DFT results

GFN1-xTB (tight binding) gives B20 CoSi (space group P213) (remark: without LO-TO splitting) a highest optical phonon frequency at Γ of 410 cm^-1. Experimentally, it has a highest zone-centre phonon of 423.4 cm⁻¹ (B20 cubic, single crystal, 40 K, inelastic neutron scattering).
PET-MAD-S 1.6 (machine-learned potential) predicts that Y2ScNb (space group Pmm2) (remark: without LO-TO splitting) has a highest optical phonon frequency at Γ of 205 cm^-1.
GGA-PBEsol gives wurtzite MgS (space group P63mc) (-0.8% biaxial strain parallel to (0001)) (remark: without LO-TO splitting) a highest optical phonon frequency at Γ of 342 cm^-1. In experiments on unstrained MgS (Fm-3m), the highest zone-centre phonon is 240 cm⁻¹ (infrared spectroscopy).
DFT-LDA predicts that Al2AsSb (space group P-4m2) (remark: without LO-TO splitting) has a highest optical phonon frequency at Γ of 360 cm^-1.
PET-OMAD-S (machine-learned potential) gives ZrN (space group P63/mmc) (+3% equibiaxial strain in (0001), other strain components zero) (remark: without LO-TO splitting) a highest optical phonon frequency at Γ of 606 cm^-1.
r²SCAN gives Al4PAs2Sb (space group R3m) (+0.5% [0001] uniaxial strain) (remark: without LO-TO splitting) a highest optical phonon frequency at Γ of 429 cm^-1.
Stillinger-Weber (force field) gives Zn2SeTe (space group R3m) (remark: without LO-TO splitting) a highest optical phonon frequency at Γ of 314 cm^-1.
GFN1-xTB (tight binding) gives GaB5N5P (space group P3m1) (remark: without LO-TO splitting) a highest optical phonon frequency at Γ of 1112 cm^-1.
vdW-DF-C09 gives Au3Cd (space group Pm-3m) (pressure: 12 GPa) (remark: without LO-TO splitting) a highest optical phonon frequency at Γ of 195 cm^-1.
GFN1-xTB (tight binding) predicts that rocksalt VN (remark: without LO-TO splitting) has a highest optical phonon frequency at Γ of 350 cm^-1.
SevenNet-l3i5 (machine-learned potential) predicts that Ca2NbSnO6 (space group P4/mmm) (remark: without LO-TO splitting) has a highest optical phonon frequency at Γ of 678 cm^-1.
r²SCAN predicts that GeC (space group P3m1) (-4.5% biaxial strain parallel to (0001)) (remark: without LO-TO splitting) has a highest optical phonon frequency at Γ of 829 cm^-1.
GGA-PBEsol gives LiSbTe2 (space group R-3m) (remark: without LO-TO splitting) a highest optical phonon frequency at Γ of 225 cm^-1.
MACE-MPA-0 (machine-learned potential) predicts that LaAlSc2O6 (space group P-3m1) (remark: without LO-TO splitting) has a highest optical phonon frequency at Γ of 626 cm^-1.
PET-MAD-S 1.6 (machine-learned potential) predicts that In6NI3 (space group Fm-3m) (remark: without LO-TO splitting) has a highest optical phonon frequency at Γ of 142 cm^-1.
GGA-PBEsol predicts that double perovskite Ba2YNbO6 (+2% equibiaxial strain in (111), other strain components zero) (remark: without LO-TO splitting) has a highest optical phonon frequency at Γ of 762 cm^-1. Experimentally, unstrained Ba2YNbO6 (Fm-3m) has a highest zone-centre phonon of 806 cm⁻¹ (powder, Raman).
PET-MAD-S 1.6 (machine-learned potential) predicts that BaSrTi2O6 (space group P4/mmm) (remark: without LO-TO splitting) has a highest optical phonon frequency at Γ of 695 cm^-1.
PBE+D3(BJ)-ATM gives LiScS2 (space group R-3m) (-2% biaxial strain in the (0001) plane) (remark: without LO-TO splitting) a highest optical phonon frequency at Γ of 384 cm^-1.
GGA-PBEsol predicts that ScAlO3 (space group R3c) (+1.5% biaxial strain parallel to (0001)) (remark: without LO-TO splitting) has a highest optical phonon frequency at Γ of 681 cm^-1.
ADP (force field) predicts that hcp Ni (space group P63/mmc) (-0.8% biaxial strain parallel to (11-20)) (remark: without LO-TO splitting) has a highest optical phonon frequency at Γ of 331 cm^-1.
r²SCAN predicts that Sr2PdO3 (space group Immm) (+1.5% equibiaxial strain in (100), other strain components zero) (remark: without LO-TO splitting) has a highest optical phonon frequency at Γ of 565 cm^-1.
GGA-PBEsol predicts that B2 RuAl (space group Pm-3m) (+1.6% uniaxial strain along [001]) (remark: without LO-TO splitting) has a highest optical phonon frequency at Γ of 322 cm^-1.
GGA-PBEsol gives CsCl-type LaHg (+3% biaxial strain parallel to (001)) (remark: without LO-TO splitting) a highest optical phonon frequency at Γ of 79 cm^-1.
GGA-PBE predicts that TiSi3O8 (space group C2/m) (remark: without LO-TO splitting) has a highest optical phonon frequency at Γ of 862 cm^-1.